Calculated properties

Task: estimate the r2SCAN+U+rVV10 result for monoclinic GaNbO2F4 (C2) (no spin).
Answer: volume per atom 12.5 Å³ per atom

Task: estimate the r2SCAN+U result for tetragonal Ni2Ga2O5 (P4/mmm).
Answer: volume per atom 12.6 Å³ per atom

Q: What does r2SCAN+U+rVV10 give for triclinic BiTiSiO5 (P1)?
A: The volume per atom is 13.3 Å³ per atom.

Q: What does r2SCAN+rVV10 give for monoclinic Ag4ZnS3 (Cc)?
A: The volume per atom is 19.3 Å³ per atom.

Q: What does r2SCAN give for Nb7Ge3 (I4/mcm)?
A: The volume per atom is 17.2 Å³ per atom.

Q: What does r2SCAN+rVV10 give for InSiPS2 (P21/c)?
A: The volume per atom is 24.0 Å³ per atom.

Task: estimate the r2SCAN result for monoclinic Sr2Y2Se5 (C2/m).
Answer: volume per atom 30.6 Å³ per atom

Q: What does r2SCAN+rVV10 give for monoclinic In2Se3 (Cm)?
A: The volume per atom is 26.0 Å³ per atom.
Experiment gives In2Se3 (R-3m) a volume of 27.85 Å³/atom (diffraction).